| Compound | Symmetry | Theory | Volume [Å³/atom] | experimental value |
|---|---|---|---|---|
| YCo<sub>2</sub>GaC (yttrium cobalt gallium carbide) | #63 | r2SCAN | 13.7 | - |
| zinc-blende GeSi | - | r2SCAN | 21.3 | - |
| SrSiN2 | Cmce | r2SCAN | 13.7 | SrSiN2 (P21/c): volume 13.81 Å³/atom (diffraction) |
| Li6CoCl8 | Fm-3m | r2SCAN | 17.8 | volume 17.99 Å³/atom (diffraction) |